Benchmark for Li2ZnCl4 (Fd-3m)

Lattice constant a
- calculated, GGA-PBEsol: 10.24 Å
- expt.: 10.346 Å (diffraction)

Highest zone-center phonon (calculated without LO-TO splitting)
- calculated, r²SCAN: 363 cm⁻¹
- expt.: 291 cm⁻¹ (powder, FT-Raman spectroscopy)

Volume
- calculated, SevenNet-l3i5 (machine-learned potential): 20.38 Å³/atom
- calculated, GGA-PBEsol: 19.2 Å³/atom
- calculated, PBE+D3: 19.52 Å³/atom
- calculated, r²SCAN: 19.61 Å³/atom
- calculated, GGA-PBE: 20.21 Å³/atom
- calculated, r2SCAN+rVV10: 19.22 Å³/atom
- expt.: 19.77 Å³/atom (diffraction)